DFT results

| Crystal | Symmetry | System | Functional | Remark | Highest phonon wavenumber at q = 0 (without LO–TO splitting) [cm^-1] | measured |
|---|---|---|---|---|---|---|
| CuAu-ordered GaSb₀.₅As₀.₅ | - | under biaxial strain of +0.5% in the (001) plane | DFT (PBE) | without LO-TO splitting | 217 | - |
| hexagonal lanthanum oxysulphide | - | under biaxial strain of +2.4% in the (112̄0) plane | optB88-vdW | doubtful: the differences between the cells may be largely numerical noise or rounding; without LO-TO splitting | 403 | - |
| Nb₂Mo₂Se₇Te | P3m1, No. 156 | - | GFN1-xTB (tight binding) | without LO-TO splitting | 293 | - |
| cubic Laves phase yttrium dialuminide | - | - | DFT (PBEsol) | without LO-TO splitting | 398 | - |
| ordered W₀.₁₂₅Mo₀.₈₇₅N | P6̄m2, No. 187 | - | DFT (PBEsol) | without LO-TO splitting | 627 | - |
| HgSiNP | P3m1, No. 156 | - | DFT (PBE) | without LO-TO splitting | 914 | - |
| rutile titanium(IV) oxide | - | - | DFT (PBE) | without LO-TO splitting | 769 | highest zone-centre phonon 826 cm⁻¹ (rutile, Raman) |
| HfZrO4 | P-4m2 | -0.5% biaxial strain in the (001) plane | DFT (PBE) | without LO-TO splitting | 651 | - |